Simulation summary

We ran HSE on the (100) Ruddlesden-Popper strontium orthotitanate surface (t$_{film}$ = 7.7 Å) and found that its computed direct band gap is 4.100 eV.
When a Sb atom occupying a S lattice site in a sheet of SnS$_2$ (tin disulfide) (sublattice concentration 1/24) is calculated with DFT-LDA (remark: doubtful), the work function is 6.15 eV.
We ran GGA-PBEsol on Se substituting for S (4-fold site) in YCuS2 [Pnma] (1 in 16) and found that its ΔE$_{sub}$ is 0.50 eV.
When a neutral Pt-on-Se antisite (site 1 of 4) in Pt4SSe4Te3 [Pm] (24-atom cell) is calculated with r2SCAN+rVV10, the electronic density of states near the Fermi level (within about 0.4 eV) is 0.262 states/eV per atom.
When the (100) surface of Ba2Ag2CoO2Se2 [I4/mmm] (6.0 Å film) is calculated with DFT-LDA (remark: doubtful: it includes the strain energy of another functional's geometry), the surface energy γ is 1.11 J m⁻².
We ran GAM on a Sn atom occupying a vanadium lattice site (site 2 of 2) in V$_3$Zr$_3$C [Fd$\bar{3}$m] (sublattice concentration 1/12) and found that its electronic density of states near the Fermi level (within about 0.4 eV) is 1.356 states/eV per atom.
We ran DFT-LDA on the (110) Al$_2$SbBi surface [I$\bar{4}$2d] (t$_{film}$ = 17.7 Å) (remark: doubtful: the result may owe much to the strain of another method's geometry) and found that its computed band gap E$_g$ is 0.54 eV.
When AuW$_3$ [Pm$\bar{3}$n] is calculated with r²SCAN, the a-axis lattice constant is 5.043 angstrom, the mass density is 19.38 g/cc, the avg. NN distance r$_{NN}$ is 2.596 angstrom and the average distance d$_{avg}$ from W to the 14 nearest atoms is 2.930 angstrom.
When a neutral Ba-on-In antisite defect (site 3 of 3) in In$_6$Ag$_6$Ba [C2/m] (26 atoms per supercell) is calculated with DFT-LDA, the electronic density of states near the Fermi level (within about 0.4 eV) is 0.362 states/eV per atom.
We ran HSE on a Sb atom occupying a Ge lattice site in IrTiGe [P$\bar{6}$m2] (sublattice concentration 1/12) and found that its electronic density of states near the Fermi level (within about 0.4 eV) is 0.466 states/eV per atom.
When ZnSiO3 (C2/c) is measured, the volume is 11.05 Å³/atom (diffraction). We ran SevenNet-0 (machine-learned potential) on ilmenite-type zinc metasilicate and found that its mean atomic volume is 9.4 Å^3/atom.
We ran DFT-LDA on the (010) GaNi$_2$P surface [P2$_1$/c] (t$_{film}$ = 8.4 Å) and found that its work function is 4.89 eV.
We ran r²SCAN on Ni$_3$RhRu$_4$ [Imm2] and found that its mean atomic volume is 12.5 Å^3/atom.
When the (110) ZnCdS$_2$ surface [Pmc2$_1$] (t$_{film}$ = 10.2 Å) is calculated with GGA-PBEsol, the surface energy γ is 0.41 J m⁻².
When Bi$_2$AsTe [R$\bar{3}$m] is calculated with GGA-PBEsol, the electronic density of states near the Fermi level (within about 0.4 eV) is 0.512 states/eV per atom.
We ran GGA-PBEsol on Ce4S5O3 [P-43m] (remark: doubtful: the cell and its end members may not have kept one structure) and found that its mixing energy relative to CeO$_2$ and CeS$_2$ in the Fm$\bar{3}$m structure is 374.5 meV per atom.
We ran HSE on a neutral O vacancy (2-fold site) in K3NaMo2O8 [P-3m1] (42-atom cell) and found that its mean outward relaxation of the nearest neighbours around the defect is 0.066 angstrom and its maximum atomic displacement in the host lattice is 0.309 angstrom.
When Ni$_4$Co$_3$Fe$_3$ [P3m1] is calculated with GGA-PBEsol, the formation energy is 0.02 eV atom⁻¹.
When CsYMnBr6 [P312] is calculated with HSE, the maximum atom-resolved spin moment is 4.679 Bohr magnetons.
We ran rVV10 on a sheet of Ga4Se3S [C2/m] (3 layers) and found that its effective mass of electrons is 0.14 m0.
We ran GGA-PBEsol on CaRb$_2$Br$_4$ [C2/m] and found that its mean atomic volume is 34.3 Å^3/atom.
We ran GGA-PBEsol on ZrBaP$_2$ [C2/m] and found that its electronic density of states near the Fermi level (within about 0.4 eV) is 0.236 states/eV per atom, its shear modulus (VRH average) is 44.45 GPa, its VRH-averaged elastic modulus E is 111.8 GPa, its ν (Hill average) is 0.257, its polycrystalline longitudinal sound velocity is 5.184 km s⁻¹ and its polycrystalline transverse sound velocity is 2.965 km s⁻¹.
We ran EV93 on a Cd atom occupying an In lattice site (site 3 of 5) in Sn$_3$In$_5$Au$_4$ [Cm] (sublattice concentration 1/15) and found that its electronic density of states near the Fermi level (within about 0.4 eV) is 0.333 states/eV per atom.
When a 2D sheet of GaAuBrI$_3$ [P1] (1 layer thick) is calculated with r2SCAN+D3(BJ), the formation energy is -0.58 eV atom⁻¹.